First-principles data

formula & space group & case & theory & remark & result & measured \\
\hline
InSe3 & P1 & - & r²SCAN+rVV10 & - & volume 29.0 Å³ per atom & - \\
CuMg$_2$InS$_4$ & #31 & - & DFT-HSE06 & - & calculated least direct gap 2.50 eV; density 3.33 g/cm³; energy above competing phases 16 meV/atom & - \\
K2CdO2 & Pbcn & (100) surface & DFT-r2SCAN & - & surface energy 0.41 J/m² & - \\
CdZnGe2As4 & I-4 & - & vdW-DF-cx & - & net moment 0.00 μB per atom & - \\
Cu$_2$ZnGeTeS$_3$ & #8 & - & DFT-HSE06 & - & calculated band gap 1.22 eV & - \\
CaLa$_2$Sb$_2$ (112) & #139 & - & r²SCAN+rVV10 & - & work function 3.22 eV & - \\
Li$_3$AsO$_4$ & #31 & - & DFT-r2SCAN & - & shear modulus 41 GPa; Young's modulus 103 GPa & - \\
KInTe$_2$ & #140 & - & DFT-r2SCAN & - & shear modulus 11.8 GPa; Young's modulus 29.2 GPa & - \\
LaPt$_2$B & #180 & - & DFT-r2SCAN & - & volume 17.8 Å³ per atom & volume 17.38 Å³/atom (diffraction) \\
Mg$_2$SnGeAs$_4$ & #82 & - & DFT-r2SCAN & - & lattice thermal conductivity along a at 300 K by the Boltzmann equation in r2SCAN 13.27 W/(m K); lattice thermal conductivity along b at 300 K by the Boltzmann equation in r2SCAN 13.27 W/(m K); lattice thermal conductivity along c at 300 K by the Boltzmann equation in r2SCAN 13.97 W/(m K); free path beyond which half of the heat is carried at 300 K by the Boltzmann equation in r2SCAN 208.3 nm; mean lattice thermal conductivity with one isotope of each element at 300 K by the Boltzmann equation in r2SCAN 13.82 W/(m K); share of the heat-carrying phonons' scattering that is by four-phonon collisions at 300 K by the Boltzmann equation in r2SCAN 9.0 % & - \\
SrPdTeO$_6$ & #149 & - & a photodiode's simulation (drift-diffusion, with HSE06's gap and AMSET on r²SCAN's bands) & for evenly absorbed light, since the calculation absorbs none & photodiode bandwidth 0.16 GHz; saturation current density 35.6 A/cm² & - \\
CdGaBO4 & I-4 & - & DFT-r2SCAN & - & volume 11.7 Å³ per atom & - \\
Ca$_3$Sn$_2$O$_7$ & #36 & - & DFT-r2SCAN & - & shear modulus 71 GPa; Young's modulus 183 GPa & - \\
zircon-type LuVO$_4$ & - & - & DFT-r2SCAN & - & energy of formation -3.25 eV per atom & - \\
Sc2MgCu3 & P-3m1 & - & DFT-r2SCAN & - & volume 16.4 Å³ per atom & - \\
Sr$_3$Ac$_2$Ge$_4$ & #14 & - & DFT-r2SCAN & - & bulk modulus 43 GPa & - \\
kotulskite (PdTe) & P63/mmc & (20-21) surface & r²SCAN+rVV10 & - & surface energy 0.69 J/m² & - \\
Ba$_3$Cu$_4$Sb$_4$ & #12 & - & DFT-r2SCAN & - & energy of formation -0.68 eV per atom & - \\
Ba$_2$Pd$_2$Sn (111) & #43 & - & DFT-r2SCAN & - & surface energy 0.65 J/m² & - \\
InSn$_3$ & #139 & - & DFT-r2SCAN & - & volume 27.1 Å³ per atom & - \\
tetragonal Mo$_5$Si$_3$ & - & - & r²SCAN+rVV10 & - & width of the hyperbolic range of photon energy 0.00 eV; chroma C* 4; lightness L* 78; redness a* 2; yellowness b* -3; least plasma energy over polarisations 3.30 eV & - \\
Li$_2$RhGa (111) & #216 & - & DFT-r2SCAN & - & surface energy 0.88 J/m² & - \\
ZrSeS$_2$ (001) & #11 & - & r²SCAN+rVV10 & - & ionization potential 5.61 eV & - \\
RuSb$_3$O$_7$ & #5 & - & DFT-r2SCAN & - & depth of absorption at 30.4 nm by TDDFT 19.8 nm; depth of absorption at 58.4 nm by TDDFT 9.5 nm; reflectance at 30.4 nm by TDDFT 0.62 %; reflectance at 58.4 nm by TDDFT 9.7 % & - \\
SmAuGa & #62 & - & linear response in r²SCAN & - & electron-phonon coupling λ 0.547 & - \\
Sc$_3$GeTe$_2$ (01$\bar{1}$8) & #166 & - & DFT-r2SCAN & - & work function 3.62 eV & - \\
Mg2Si & Fm-3m & - & HSEsol & - & net moment 0.00 μB per atom & - \\
CdSc$_2$S$_4$ thiospinel (100) & - & - & DFT-r2SCAN & - & surface energy 0.69 J/m² & - \\
HfMoN$_2$ (110) & #62 & - & DFT-r2SCAN & - & work function 3.64 eV & - \\
ZnAl$_2$GeN$_4$ & #121 & start: r²SCAN & GW (G₀W₀@r²SCAN) & - & calculated band gap 4.65 eV & - \\
η-Hf3N2 & R-3m & (01-15) surface & DFT-r2SCAN & - & work function 3.26 eV & - \\
NbVP & Pnma & (210) surface & DFT-r2SCAN & - & work function 4.31 eV & - \\